With LDA, we obtain for MgSb2 in P21/m, monoclinic a cell volume per atom of 26 Å3/atom. With PET-OMat-S (machine-learned potential), we obtain for LuFeTe3 in Pm-3m, cubic a cell volume per atom of 27 Å3/atom. Calculations on CuInSn2P4 in I-4, tetragonal (+2.4% uniaxial strain along [001]) with PBEsol yield a cell volume per atom of 23 Å3/atom. Calculations on NiPtGeSi in Pmn21 with SevenNet-0 (machine-learned potential) yield a cell volume per atom of 15 Å3/atom. Calculations on ordered Zn0.5Hg0.5Se0.75Te0.25 in Pm, monoclinic (at 6 GPa) with PET-MAD-S 1.6+D3(BJ) (machine-learned potential) yield a cell volume per atom of 24 Å3/atom. Calculations on cubic spinel CdIn2O4 with PET-MAD-S 1.6 (machine-learned potential) yield a cell volume per atom of 14 Å3/atom. In experiments on CdIn2O4 (Fd-3m), the volume is 13.75 Å³/atom (diffraction). Calculations on ZrPtSe4 in C2/m, monoclinic with LDA yield a cell volume per atom of 22 Å3/atom. Calculations on ZnSc2SiO6 in I4/m, tetragonal (at 8 GPa) with rigid-ion Morse (force field) yield a cell volume per atom of 10 Å3/atom. Calculations on luzonite Ga3AlAs4 in P-43m (at 4 GPa) with PBEsol yield a cell volume per atom of 22 Å3/atom. With r²SCAN, we obtain for Pt in Fm-3m a cell volume per atom of 15 Å3/atom. As measured, it has a volume of 15.08 Å³/atom (diffraction). Calculations on ordered Ta0.5Nb0.5B in R-3m, rhombohedral with PBE yield a cell volume per atom of 12 Å3/atom. With PBE, we obtain for ordered In0.5Ga0.5P in P3m1, trigonal a cell volume per atom of 24 Å3/atom. Calculations on Fe2PtNi in Pmmm (+3% biaxial strain in the (010) plane) with PET-OMat-S (machine-learned potential) yield a cell volume per atom of 13 Å3/atom. With r²SCAN, we obtain for Cs2SnI6 double perovskite (+1.5% biaxial strain in the (001) plane) a cell volume per atom of 47 Å3/atom. When unstrained Cs2SnI6 (Fm-3m) is measured, the volume is 43.67 Å³/atom (293 K, diffraction). Calculations on InBAsSb in Pmm2, orthorhombic (+1% biaxial strain in the (001) plane) with PBEsol yield a cell volume per atom of 22 Å3/atom. Calculations on TaVMoO8 in Cm, monoclinic (-2% uniaxial strain along [001]) with PET-OMat-S (machine-learned potential) yield a cell volume per atom of 14 Å3/atom. Calculations on SnVN2 in R-3m, rhombohedral with PBE yield a cell volume per atom of 13 Å3/atom. Calculations on fluorite-type ScH2 with MACE-MPA-0 (machine-learned potential) yield a cell volume per atom of 9 Å3/atom. Measurements on it find a volume of 9.12 Å³/atom (diffraction). With PET-OMAD-S (machine-learned potential), we obtain for Ti2B in Fd-3m a cell volume per atom of 14 Å3/atom. Calculations on HfTaSnS6 in P3m1, trigonal with PBE+D3(BJ) yield a cell volume per atom of 21 Å3/atom. Calculations on ordered In0.8Al0.2P0.2As0.8 in Cm, monoclinic (-2% biaxial strain in the (010) plane) with PBEsol yield a cell volume per atom of 26 Å3/atom. With MACE-MPA-0 (machine-learned potential), we obtain for AuAl in Pm-3m a cell volume per atom of 17 Å3/atom. Calculations on RbSrLaTeO6 in F-43m, cubic with PET-OMat-S (machine-learned potential) yield a cell volume per atom of 16 Å3/atom. Calculations on Si7C3Ge4 in R3m, rhombohedral with PBE yield a cell volume per atom of 16 Å3/atom.